At the r2SCAN+U level, NiAlCrO4 (P4_122) shows a magnetic moment per atom of 0.00 μB/atom.
According to r2SCAN+rVV10, CsEuI2Br (P4/mbm) (remark: the magnetic order is undecided) has a magnetic moment per atom of 1.40 μB/atom.
At the r2SCAN level, Li2Pt (P6_3/mmc) shows a magnetic moment per atom of 0.00 μB/atom.
At the PBE level, Y2CF2 (P-3m1) shows a magnetic moment per atom of 0.00 μB/atom.
At the r2SCAN+U level, CuCo4O5 (P-1) shows a magnetic moment per atom of 0.00 μB/atom.
At the r2SCAN+U level, BiMnO3 (R3) shows a magnetic moment per atom of 0.80 μB/atom. When BiMnO3 (monoclinic distorted perovskite, C2/c) is measured, the saturation moment per atom is 0.72 μB (ceramic, 5 K, magnetometry).
At the r2SCAN+U level, K2NiPdF6 (I4/m) shows a magnetic moment per atom of 0.00 μB/atom.
At the r2SCAN level, Ti6AlGe (P-6m2) shows a magnetic moment per atom of 0.00 μB/atom.
At the r2SCAN level, cubic PbMnO3 shows a magnetic moment per atom of 0.00 μB/atom.
At the r2SCAN+rVV10 level, MnNi4Ge (C2/m) shows a magnetic moment per atom of 0.00 μB/atom.
According to r2SCAN, HgCd2F6 (I4/mmm) has a magnetic moment per atom of 0.00 μB/atom.
According to r2SCAN, Fe3PdAs4 (P21/m) has a magnetic moment per atom of 0.00 μB/atom.
At the r2SCAN level, KSr2Ga6 (P6/mmm) shows a magnetic moment per atom of 0.00 μB/atom.
At the r2SCAN+rVV10 level, Tl2Au2SnS4 (P2/c) shows a magnetic moment per atom of 0.00 μB/atom.
At the r2SCAN+rVV10 level, GdFe2Ge2 (I4/mmm) shows a magnetic moment per atom of 2.47 μB/atom.
According to r2SCAN+D4, dolerophanite (Cu2O(SO4)) has a magnetic moment per atom of 0.00 μB/atom. When CuS0.5O2.5 (alloy, C2/m) is measured, the saturation moment per atom is 0.0575 μB (along b, 1.5 K, neutron diffraction).
At the r2SCAN level, Cs2ThF6 (Fm-3m) shows a magnetic moment per atom of 0.00 μB/atom.
At the r2SCAN+D4 level, 1T-PtSe2 (P-3m1) shows a magnetic moment per atom of 0.00 μB/atom.
At the r2SCAN level, KMnOF2 (I4/mcm) shows a magnetic moment per atom of 0.00 μB/atom.
At the r2SCAN level, SrSO4 (I41/amd) shows a magnetic moment per atom of 0.00 μB/atom.
At the r2SCAN level, AlB3O6 (P-1) shows a magnetic moment per atom of 0.00 μB/atom.
According to r2SCAN+rVV10, CsMn2Zn2Sb3 (P63/mmc) has a magnetic moment per atom of 0.00 μB/atom.
At the r2SCAN+rVV10 level, CuSnCl3 (R3c) shows a magnetic moment per atom of 0.00 μB/atom.
According to r2SCAN+rVV10, TlZnScTe3 (R3m) has a magnetic moment per atom of 0.00 μB/atom.